DFT results

Tl6VNbO8 (Amm2); DFT-PBE; ΔHf: -1.6 eV per atom
BaPbO3 (Imma), +0.5% uniaxial strain along [100]; GLLB-SC; electron band mass: 0.41 m_0
CdZnS2 (P-4m2), (001) biaxial strain, ε∥ = -4.5%, ε⊥ = 0; DFT-PBE (remark: without LO-TO splitting); highest Γ-point phonon frequency: 334 cm-1
InAl3O6 (R3); DFT-PBEsol; electron band mass: 0.36 m_0
ZrMoN2 (P-3m1); revTPSS (remark: doubtful: it includes the strain energy of another functional's geometry); ΔHf: -0.9 eV per atom
Hf3ZrO8 (I-42m), +1% uniaxial strain along [001]; MACE-MPA-0 (machine-learned potential); strain energy: 0.883 meV atom⁻¹; uniaxial stress (tension positive): 2.431 GPa
B2 CoFe (Pm-3m), at 4.5 GPa; r2SCAN+rVV10; DOS near EF (about ±0.2 eV): 0.365 states/eV per atom; mean Fermi velocity ⟨vF⟩: 6.352 10⁵ m/s; spin polarization near the Fermi level: -30.60 %; maximum spin magnetic moment on a single atom: 3.004 Bohr magnetons [expt.: CoFe (Pm-3m) at ambient pressure: ordered moment 2.9 μB (for Fe)]
CdHgS2 (R-3m); AM05; DOS near EF (about ±0.2 eV): 0.285 states/eV per atom; mean Fermi velocity ⟨vF⟩: 4.085 10⁵ m/s
Zr2AlC MAX phase (P63/mmc); DFT-PBE; ρ_calc: 5.277 g/cc; mean nearest-neighbour (NN) spacing: 2.487 angstrom; unit cell dimension a: 3.319 angstrom; cell parameter along the c axis: 14.61 angstrom; average distance from the Zr site to its 3 nearest neighbors: 2.295 angstrom [expt.: density 5.3 g/cm³ (theoretical density from lattice parameters), a = 3.32, c = 14.56 Å]
Cd5Mg5S2Se8 (Cm); GLLB-SC; calculated energy gap: 2.5 eV
A-type Y2O3 (P-3m1), -1% biaxial strain in the (10-10) plane; DFT-r2SCAN; calculated energy gap: 4.7 eV [expt.: unstrained Y2O3 (Ia-3): band gap 5.6 eV (approximate)]
ZrCo6Ge4Si2 (P-6m2); PET-OMat-S (machine-learned potential); minimum optical phonon frequency ω_min at the Γ point (imaginary modes negative): -79.42 cm-1
ScAlSi2O7 (C2); DFT-PBE; atomic volume: 11 A^3/atom
Ba4Cu2P3Cl3 (C2/m); DFT-PBEsol; electron band mass: 0.42 m_0
TiSiO4 (titanium orthosilicate) (Pmn2_1), lattice fixed to that of SnSiO4; DFT-PBEsol; electron band mass: 1.63 m_0
VOF3 (vanadyl trifluoride) (Pnc2); PBE+D3(BJ); atomic volume: 14 A^3/atom [expt.: VOF3 (P21/c): volume 13.02 Å³/atom (183 K, diffraction)]
BaPbZr2O6 (Amm2), at 3 GPa; HSE06@PBE; calculated direct band gap: 5.280 eV
Sn2CO6 (C2); DFT-PBE; ρ_calc: 4.701 g/cc; mean nearest-neighbour (NN) spacing: 1.647 angstrom; unit cell dimension a: 8.038 angstrom; lattice constant b: 5.112 angstrom; β angle of the conventional unit cell: 92.64 °; average distance from the Sn site to its 4 nearest neighbors: 1.978 angstrom
HfTi2NbN4 (Pmm2), at 4.5 GPa; r2SCAN+rVV10; calculated energy gap: 0.0 eV
FeSi-type ruthenium monosilicide (P2_13); DFT-PBE; atomic volume: 13 A^3/atom
GeSiS4 (I-4), uniaxial strain ε = +3.6% along [110]; MACE-MPA-0+D3(BJ) (machine-learned potential); strain energy: 2.475 meV atom⁻¹; uniaxial stress (tension positive): 0.939 GPa
HgZn2Sn3P6 (P-4m2); WC (remark: doubtful: it includes the strain energy of another functional's geometry); ΔHf: -0.1 eV per atom
SnWS2Se2 (P3m1), lattice fixed to that of SnGeS2Se2; rVV10; mean nearest-neighbour (NN) spacing: 2.609 angstrom; average distance from the W site to its 6 nearest neighbors: 2.582 angstrom
TaNb3N4 (P3m1); DFT (LDA); atomic volume: 10 A^3/atom
In2GaSb3S9, nanosheet; DFT-r2SCAN; calculated energy gap: 1.2 eV
Ta2NbN3 (P-62m), at 8 GPa; DFT-PBEsol; unit cell dimension a: 5.140 angstrom; cell parameter along the c axis: 2.871 angstrom; ρ_calc: 12.56 g/cc; mean nearest-neighbour (NN) spacing: 2.067 angstrom; shortest bond length from Ta to its first coordination sphere: 2.133 angstrom; largest Ta–ligand distance in the first coordination shell: 2.133 angstrom
PdCo5 (P-6m2); DFT-r2SCAN; net spin moment: 1.6 μ_B/atom
GeSiO4 (I-4), (001) biaxial strain, ε = +0.75%; DFT-PBE; minimum optical phonon frequency ω_min at the Γ point (imaginary modes negative): 142.6 cm-1; direction-averaged optical dielectric constant: 2.462; static refractive index n(0) averaged over directions: 1.569; birefringence (ne − no): 0.010
AlSb (aluminum antimonide) (F-43m), +3% strain along the [001] axis, no transverse cell relaxation; DFT-PBEsol; strain energy: 6.545 meV atom⁻¹; uniaxial stress (tension positive): 2.338 GPa
Zn4Te3S (P-43m), (001) biaxial strain, ε∥ = -2.4%, ε⊥ = 0; DFT-PBE; electron band mass: 0.25 m_0
Ti2ZnSn (Pmmm), at 4.5 GPa; DFT-PBEsol; unit cell dimension a: 2.892 angstrom; lattice constant b: 3.968 angstrom; cell parameter along the c axis: 5.621 angstrom; ρ_calc: 7.204 g/cc; mean nearest-neighbour (NN) spacing: 2.724 angstrom; shortest bond length from Ti to its first coordination sphere: 2.649 angstrom
AlNbC2 (P6_3mc); DFT-PBEsol; electron band mass: 0.50 m_0